KNbSe3 (R3m) by DFT-LDA => average volume per atom 25.4 Å3/atom
Ni3Cu3Sb2 (Pmm2) by LAK => theoretical Eg 0.00 eV
PdTe2, 2D form, both in-plane lattice constants changed by +2% by LDA+SOC => conduction band minimum below the vacuum level 4.41 eV
NbWMo2Se8 (Pmm2), (010)-plane biaxial strain: +3% by DFT-LDA (remark: doubtful) => density of states N(E) averaged over approximately EF ± 0.4 eV 0.266 states/eV per atom
Ag2CuAl (P3m1), -0.8% uniaxial strain along [11-20] by EAM (force field) => E_strained − E_unstrained 0.340 meV per atom, σ (uniaxial, tension positive) -0.867 GPa
oldhamite (CaS), +1.5% (001) biaxial strain, out-of-plane dimension fixed by GGA-PBE => lowest optical phonon frequency at Γ (imaginary shown as negative) 192.1 cm^-1, average high-frequency dielectric constant 4.963, directionally averaged long-wavelength refractive index 2.228, linear birefringence (e-ray index minus o-ray index) 0.009
Ca2HfMnBi4 (P-4m2), (001)-plane biaxial strain: +1.5% by GGA-PBEsol => lattice constant a 4.474 Å, c lattice constant 10.90 Å, density ρ 8.750 g/cm^3, average distance from each atom to its closest neighbor 3.075 Å, shortest bond length from Mn to its first coordination sphere 2.898 Å, longest Mn–X distance (X = first-shell neighbor) 3.164 Å
SiGe (P3m1), -1% [1-100] uniaxial strain by Tersoff (force field) => average volume per atom 21.2 Å3/atom
Ni6GeSi (P4/mmm), (001)-plane biaxial strain: -1% by GGA-PBE => perpendicular strain ε⊥ along the (001) normal 1.036 %
Ga3P2As (Cc), -3% (001) biaxial strain, out-of-plane dimension fixed by GLLB-SC => theoretical minimum vertical band gap 2.512 eV
MgZnO2 (Cm) by r2SCAN meta-GGA => average volume per atom 11.8 Å3/atom
SnGe4S5 (R3m) by PET-OMat-S (machine-learned potential) => average volume per atom 21.9 Å3/atom
α-As, [1-100] axis strained by +2.4%, remaining dimensions unchanged by SevenNet-l3i5+D3(BJ) (machine-learned potential) (remark: without LO-TO splitting) => highest-frequency Γ mode without LO–TO splitting 238 cm^-1; vs experiment: unstrained As (R-3m): highest zone-centre phonon = 257 cm⁻¹ (A1g mode, crystalline arsenic, Raman)
GeSiO4 (F-43m) by r2SCAN meta-GGA => theoretical minimum vertical band gap 4.945 eV
La3Fe4Al7 (Immm) by GGA-PBE => largest local magnetic moment (spin contribution) 0.000 μ_B
L11 NiCu (R-3m) by GGA-PBE => Fermi velocity averaged over the Fermi surface 3.525 10⁵ m/s
LiBiSCl2 (Cmcm) by DFT-LDA => theoretical Eg 2.18 eV
ErZn5 (P6/mmm) by GGA-PBE (remark: doubtful) => density of states N(E) averaged over approximately EF ± 0.2 eV 1.205 states/eV per atom
ZrWSi4 (P2) by LAK => density of states N(E) averaged over approximately EF ± 0.4 eV 0.243 states/eV per atom
chalcopyrite CuGaTe2 (I-42d), -1.5% [001] uniaxial strain by GGA-PBE => theoretical Eg 0.20 eV; vs experiment: unstrained CuGaTe2 (I-42d): band gap = 1.2 eV
NiAl (R-3m) by AM05 => density of states N(E) averaged over approximately EF ± 0.2 eV 0.396 states/eV per atom, Fermi velocity averaged over the Fermi surface 6.352 10⁵ m/s
C3Si5 (Cmm2) by r2SCAN meta-GGA => density of states N(E) averaged over approximately EF ± 0.2 eV 0.333 states/eV per atom
KAsF6 (R-3) by GGA-PBE => theoretical Eg 5.23 eV
β-Si3N4 (P6_3/m), (11-20)-plane biaxial strain: +0.75% by MACE-MPA-0 (machine-learned potential) => E_strained − E_unstrained 1.729 meV per atom, direction-averaged in-plane stress σip (positive for tension) 3.452 GPa
ScBi2AlO6 (R3) by GGA-PBE => average electron effective mass 0.57 m_0
SnGe3S2Se2 (Pm), -1.2% uniaxial strain along [010] by rev-vdW-DF2 => longest Ge–X distance (X = first-shell neighbor) 2.655 Å, average Poisson strain 0.536 %
α-quartz SiO2 (P3_121), (0001)-plane biaxial strain: +2.4% by PW91 => E_strained − E_unstrained 3.445 meV per atom, direction-averaged in-plane stress σip (positive for tension) 1.704 GPa
RbNbF3 (Pm-3m), pressure: 16 GPa by GGA-PBE => density of states N(E) averaged over approximately EF ± 0.2 eV 0.967 states/eV per atom
Pt3PdGe2Si2 (Pm), at 4 GPa by r2SCAN meta-GGA => lattice constant a 5.635 Å, b 3.598 Å, c lattice constant 6.065 Å, density ρ 12.06 g/cm^3, average distance from each atom to its closest neighbor 2.437 Å, shortest bond length from Si to its first coordination sphere 2.392 Å
MnFeCo6 (P4/mmm) by vdW-DF-cx (remark: doubtful: it includes the strain energy of another functional's geometry) => E_f 0.02 eV/atom
SiGe2 (P-6m2) by GFN1-xTB (tight binding) => average volume per atom 23.5 Å3/atom
Ga3Al3As2PSb3 (P31c) by PBEsol0 => theoretical Eg 1.50 eV